Computed values

Task: estimate the RPBE result for tetragonal Cu$_{3}$Co$_{3}$Fe$_{2}$ (space group P$\bar{4}$m2).
Answer: density of states within about 0.2 eV of the Fermi energy 0.682 states/eV per atom, spin polarisation near the Fermi level -53.83 % and maximum atom-resolved spin moment 2.724 μ_B

Q: What does GFN1-xTB (tight binding) give for tetragonal ordered Ge$_{0.5}$Si$_{2.5}$N$_{4}$ (space group I$\bar{4}$)?
A: The volume per atom is 10.6 Å³ per atom.

Task: estimate the PBE result for δ-WN (space group P-6m2).
Answer: volume per atom 10.4 Å³ per atom
Measurements on it find a volume of 10.23 Å³/atom (diffraction).

Q: What does PET-OMAD-S (machine-learned potential) give for trigonal NbTaCN (space group P3m1) (remark: without LO-TO splitting)?
A: The highest Γ-point phonon frequency is 688 1/cm.

Q: What does GFN1-xTB (tight binding) give for zinc-blende AlP (space group F-43m) (+0.5% biaxial strain in the (110) plane)?
A: The volume per atom is 21.6 Å³ per atom.

Q: What does PET-OMat-S (machine-learned potential) give for tetragonal GeFe$_{2}$O$_{4}$ (space group I$\bar{4}$2m) (remark: not the ground state; doubtful: it relaxed to a cell whose proportions differ from the given one's by over 8%)?
A: The lowest Γ-point phonon frequency excluding acoustic modes (imaginary reported as negative) is 116.7 1/cm.

Q: What does PBE give for rhombohedral NiCo$_{3}$Si$_{4}$ (space group R3) (at 4 GPa)?
A: The relative change in volume ΔV/V$_{0}$ is -1.792 %.

Q: What does PBEsol give for orthorhombic AlGa$_{2}$As$_{3}$ (space group Imm2)?
A: The lowest Γ-point phonon frequency excluding acoustic modes (imaginary reported as negative) is 74.01 1/cm.

Task: estimate the PBEsol result for rhombohedral Sn$_{2}$PbAu$_{2}$Zn (space group R3m).
Answer: enthalpy of formation -0.12 eV/atom

Q: What does PET-OMAD-S (machine-learned potential) give for tetragonal CaBSnN (space group P4/nmm) (remark: without LO-TO splitting)?
A: The highest Γ-point phonon frequency is 1404 1/cm.

Q: What does LDA give for cubic MoNaSe$_{3}$ (space group Pm$\bar{3}$m)?
A: The K$_{0}$ is 79 GPa.

Task: estimate the PBE0@PBE result for orthorhombic SnGeSi$_{2}$O$_{8}$ (space group Immm) (+1% uniaxial strain along [100]).
Answer: calculated band-gap energy 5.18 eV

Q: What does rev-vdW-DF2 give for monoclinic ordered MoS$_{0.25}$Te$_{1.75}$ (space group Cm) (+1% biaxial strain in the (001) plane)?
A: The volume per atom is 24.9 Å³ per atom.

Task: estimate the rigid-ion Morse (force field) result for ZrSnSi2O8 (space group Pm).
Answer: volume per atom 10.4 Å³ per atom

Q: What does WC give for rock-salt gadolinium(III) nitride (at 8 GPa)?
A: The net magnetic moment μ is 3.50 μB/atom.
Experimentally, GdN (Fm-3m) at ambient pressure has a saturation moment per atom of 3.5 μB.

Task: estimate the r2SCAN result for Re2O4Cl5 (space group P1).
Answer: net magnetic moment μ 0.09 μB/atom